Bulk modulus: theory against experiment

shortite Na2Ca2(CO3)3. Calculations give 72 GPa with r2SCAN+rVV10 and 68 GPa with r²SCAN. Experiment gives 56.6 GPa (single crystal, single-crystal X-ray diffraction to 14 GPa).

B2 ThSb. Calculations give 84.8 GPa with r2SCAN+rVV10 and 82 GPa with r²SCAN. Measurements give 99 GPa (8-coordinate, high-pressure phase).

ZrV2O7 (Pa-3). Calculations give 76 GPa with r2SCAN+U and 77 GPa with r²SCAN. In the lab it is 17 GPa (high-pressure synchrotron X-ray powder diffraction).

Ruddlesden-Popper SrLa2Al2O7. Calculations give 181 GPa with r2SCAN+rVV10, 177 GPa with HSE06 and 177 GPa with r²SCAN. Measurements give 137 GPa.

Ta2AlC (P63/mmc). Calculations give 214 GPa with LDA. Experiment gives 251 GPa (by compression in a diamond-anvil cell).

CoFe (Pm-3m). Calculations give 192.1 GPa with PBE, 178.5 GPa with PET-OMat-S (machine-learned potential), 212.2 GPa with MACE-MPA-0 (machine-learned potential), 216.7 GPa with PBEsol, 187.9 GPa with EAM (force field), 227.6 GPa with AM05, 196.8 GPa with r²SCAN and 67.48 GPa with SevenNet-l3i5 (machine-learned potential). In the lab it is 188 GPa (300 K).

L12 FePd3 (Pm-3m). Calculations give 199.5 GPa with PBEsol, 187 GPa with r²SCAN, 159.7 GPa with SevenNet-0 (machine-learned potential), 196.7 GPa with EAM (force field), 169 GPa with PBE, 145.2 GPa with PET-OMat-S (machine-learned potential), 171.4 GPa with MACE-MPA-0 (machine-learned potential) and 164.9 GPa with revPBE. Measurements give 188 GPa (atomically ordered cubic (Cu3Au type), single crystal, high-pressure single-crystal neutron diffraction).

MgH2 (Pbca). Calculations give 55 GPa with r2SCAN+rVV10 and 54 GPa with r²SCAN. Measurements give 49.8 GPa (AuSn2 type).

thenardite (Na2SO4) (Fddd). Calculations give 48 GPa with r²SCAN. In the lab it is 43.4 GPa (thenardite, single crystal, 298 K, adiabatic).

murashkoite (FeP). Calculations give 170 GPa with r²SCAN. Experiment gives 205 GPa (MnP-type orthorhombic, high-pressure diffraction).

perovskite YCrO3. Calculations give 207 GPa with r2SCAN+U, 213 GPa with r2SCAN+rVV10, 211 GPa with r2SCAN+U+rVV10, 208 GPa with r²SCAN and 189 GPa with PBE. Measurements give 208 GPa (GdFeO3-type perovskite, isothermal, from high-pressure compression) and 208.4 GPa.

monteponite (CdO). Calculations give 146.2 GPa with PBEsol, 144.2 GPa with vdW-DF-cx, 141.6 GPa with WC, 133.2 GPa with PW91, 145 GPa with HSE06, 126.8 GPa with PBE, 149 GPa with r²SCAN and 164.6 GPa with LDA. In the lab it is 150 GPa (powder, high-pressure X-ray diffraction) and 148 GPa (monteponite, isothermal).

NdB6 (Pm-3m). Calculations give 180 GPa with LAK, 182 GPa with r²SCAN, 190 GPa with LDA, 184 GPa with PBE0, 176 GPa with B3LYP, 175 GPa with PBE, 181 GPa with PBEsol and 180 GPa with revTPSS. Experiment gives 205 GPa (200 K, from elastic constants).

antifluorite K2ReCl6. Calculations give 21 GPa with r2SCAN+rVV10. Measurements give 16.1 GPa.

smithsonite (ZnCO3). Calculations give 150 GPa with LDA, 134 GPa with r2SCAN+D4, Reuss's bound, as under hydrostatic pressure, 128 GPa with MS2, Reuss's bound, as under hydrostatic pressure, 124 GPa with AM05, 136 GPa with r²SCAN, 131.3 GPa with PBEsol, 129 GPa with PBE0 and 123 GPa with PBE0, Reuss's bound, as under hydrostatic pressure. In the lab it is 124 GPa.

AgF (Pm-3m). Calculations give 94 GPa with r²SCAN. In the lab it is 110 GPa (8-coordinate, high-pressure phase).